Calculated properties

Q: What does DFT (PBEsol) give for ZrPtPdIn in Imm2, #44?
A: The volume is 17.6 Å³/atom.

Q: What does DFT (PBEsol) give for RbZn4P2Bi in R-3m, #166?
A: The frequency of the lowest Γ-point optical mode (negative values denote imaginary frequencies) is 25.06 cm-1.

Task: estimate the HSE06 hybrid DFT result for ZrPd2Au in I4/mmm, #139 (at 10 GPa).
Answer: calculated electronic band gap 0.00 eV

Task: estimate the HSE06 hybrid DFT result for YCu2As2 in P-3m1.
Answer: frequency of the lowest Γ-point optical mode (negative values denote imaginary frequencies) 67.86 cm-1

Q: What does r2SCAN meta-GGA give for In2CoNiSb2 in R3m, #160?
A: The volume is 19.6 Å³/atom.

Q: What does HSE06 hybrid DFT give for AlScIrPt in F-43m, #216?
A: The volume is 15.4 Å³/atom.

Q: What does HSE06 hybrid DFT give for W8Al3C in P422 (remark: doubtful: the cell and its end members may not have kept one structure)?
A: The E_mix (ref. W2Al and W2C, both I4/mcm) is 66.48 meV/atom.

Q: What does r2SCAN meta-GGA give for ordered Sc0.75Al0.25N in R-3m, #166 ((0001) biaxial strain, ε = -1%)?
A: The volume is 10.5 Å³/atom.

Q: What does HSE06 hybrid DFT give for Ta2IrCo3 in R-3m?
A: The calculated electronic band gap is 0.00 eV.

Task: estimate the vdW-DF-cx result for Sn2HfSiO6 in R3, #146 (remark: doubtful: it includes the strain energy of another functional's geometry).
Answer: ΔEf -2.38 eV per atom

Task: estimate the r2SCAN meta-GGA result for HfSSe in P3m1, #156 ((0001) biaxial strain, ε = -1%).
Answer: calculated minimum direct band gap 1.311 eV

Q: What does HSE06 hybrid DFT give for MoPt2Al in P4/mmm, #123?
A: The ΔEf is -0.68 eV per atom.

Task: estimate the SevenNet-0 (machine-learned potential) result for ilmenite-type ZnSnO3 in R-3.
Answer: ΔEf -1.55 eV per atom

Q: What does r2SCAN meta-GGA give for Ba2Ag2S3O in Fmmm (remark: doubtful: the cell and its end members may not have kept one structure)?
A: The E_mix (ref. BaAgO2 and BaAgS2, both P4/mmm) is 91.61 meV/atom.

Q: What does MACE-MPA-0 (machine-learned potential) give for CoPd2Al3 in P4/mmm, #123?
A: The volume is 13.4 Å³/atom.

Q: What does HSE06 hybrid DFT give for Ba3In2As3P in C2, #5?
A: The calculated minimum direct band gap is 1.501 eV.

Task: estimate the r2SCAN meta-GGA result for RuCu7 in P4/mmm, #123.
Answer: ρab (phonon-limited, 300 K) 20.37 μΩ cm, c-axis ρe-ph at 300 K 23.40 μΩ cm, total EPC strength λ 0.284 and electron mean free path at 300 K 6.425 nm

Q: What does MACE-MPA-0 (machine-learned potential) give for BaIrCuZn in R3m, #160 (remark: without LO-TO splitting)?
A: The top zone-centre optical mode is 200 cm-1.

Task: estimate the DFT (PBEsol) result for MgYAu2Zn2 in P-3m1, #164.
Answer: volume 18.4 Å³/atom

Task: estimate the OFR2 result for BaZrN2 in I-42d, #122.
Answer: ΔEf -1.46 eV per atom

Task: estimate the SOGGA11 result for MgMoN2 in P63/mmc, #194.
Answer: volume 9.6 Å³/atom
When it is measured, the volume is 9.68 Å³/atom (298 K, diffraction).

Task: estimate the DFT (PBEsol) result for ordered In0.6Al0.4P0.6As0.4 in Imm2, #44 ((001) biaxial strain, ε = -1%).
Answer: strain-induced change in total energy 1.467 meV/atom and mean in-plane stress (negative in compression) -0.978 GPa

Q: What does r2SCAN meta-GGA give for quartz (SiO2) in P3221, #154 ((0001) biaxial strain, ε = -1%)?
A: The frequency of the lowest Γ-point optical mode (negative values denote imaginary frequencies) is 134.3 cm-1, the average lattice thermal conductivity at 300 K is 8.110 W m-1 K-1, the κL perpendicular to c at 300 K is 6.087 W m-1 K-1, the lattice thermal conductivity κL along c at 300 K is 12.16 W m-1 K-1 and the isotropic average of the lattice thermal conductivity tensor at 300 K in the absence of isotopic disorder is 8.130 W m-1 K-1.
Experiment gives unstrained SiO2 (P3221) a thermal conductivity of 7.15 W/(m K) (powder, 295 K). Experiment gives unstrained SiO2 (low quartz, P3121) a thermal conductivity of 10.4 W/(m K) (single crystal, along c, 298 K). Experiment gives unstrained SiO2 (quartz, P3121) a thermal conductivity of 7.44 W/(m K) (single crystal, in the basal plane, 255.4 K).

Q: What does PBE0 give for Sr4Au4As3P in Imm2 (-1.5% biaxial strain in the (001) plane, other dimensions held)?
A: The calculated electronic band gap is 1.27 eV.

Task: estimate the WC result for ordered Ba2MgSb1.5As0.5 in Cm, #8.
Answer: volume 35.8 Å³/atom

Task: estimate the PBEsol0 result for ordered In0.5Ga0.25Al0.25Sb0.75As0.25 in P1, #1 ((001) biaxial strain, ε = +1%).
Answer: volume 29.5 Å³/atom

Q: What does optB88-vdW give for CaSc2Ru in P4/mmm, #123?
A: The volume is 23.6 Å³/atom.

Task: estimate the r2SCAN meta-GGA result for Ba2SiS4 in Ama2, #40 (remark: without LO-TO splitting).
Answer: top zone-centre optical mode 523 cm-1

Task: estimate the r2SCAN meta-GGA result for ordered AlP0.8As0.2 in I-4, #82 (at 0.5 GPa) (remark: without LO-TO splitting).
Answer: top zone-centre optical mode 440 cm-1

Q: What does r2SCAN+D4 give for LaGa3Al4 in P4/mmm, #123?
A: The ΔEf is -0.29 eV per atom.

Q: What does DFT (PBEsol) give for CoGa2Se4 in I-42m, #121 ((001) biaxial strain, ε = -1.5%)?
A: The volume is 22.4 Å³/atom.

Task: estimate the LAK result for BaMnWO6 in P312, #149 (under uniaxial strain of +1% in the [11-20] direction).
Answer: maximum local spin moment 2.892 Bohr magnetons